First-principles data

formula & space group & case & method & remark & magnetization M [μB/atom] & observed \\
\hline
Ni$_5$Cu$_2$ & #12 & - & HSE06 hybrid DFT & - & 0.66 & - \\
Rh$_5$Ni$_4$ & #139 & - & HSE06 hybrid DFT & - & 1.04 & - \\
FeCo$_3$Pd$_2$(11$\bar{2}$0) slab & #156 & thickness t = 3.9 Å & HSEsol & - & 1.69 & - \\
K$_2$TiF$_5$(100) slab & #71 & thickness t = 8.0 Å & DFT (PBEsol) & - & 0.12 & - \\
Ni$_2$AuCu(100) slab & #119 & thickness t = 5.5 Å & r2SCAN meta-GGA & doubtful & 0.37 & - \\
GdAlO$_3$ perovskite(100) slab & #62 & thickness t = 8.0 Å & HSE12s & - & 1.40 & - \\
LiVTiSe$_4$(010) slab & #8 & thickness t = 3.5 Å & r2SCAN meta-GGA & - & 0.29 & - \\
MnFe$_2$Ni$_2$(0001) slab & #166 & thickness t = 4.0 Å & r2SCAN+rVV10 & - & 2.38 & - \\
MnFe$_2$Ge & #225 & - & DFT-LDA & - & 0.75 & MnFe2Ge (alloy, P63/mmc): saturation moment per atom = 1.275 μB (10 K, SQUID magnetometry up to 5 T) \\
LaCo$_2$As$_2$(101) slab & #139 & thickness t = 11.2 Å & optB86b-vdW & - & 0.16 & - \\
Sr$_2$FeRuO$_6$ & #225 & - & r2SCAN-L & - & 0.73 & - \\
Cs$_2$KMoBr$_3$Cl$_3$ & #42 & - & revTPSS & - & 0.15 & - \\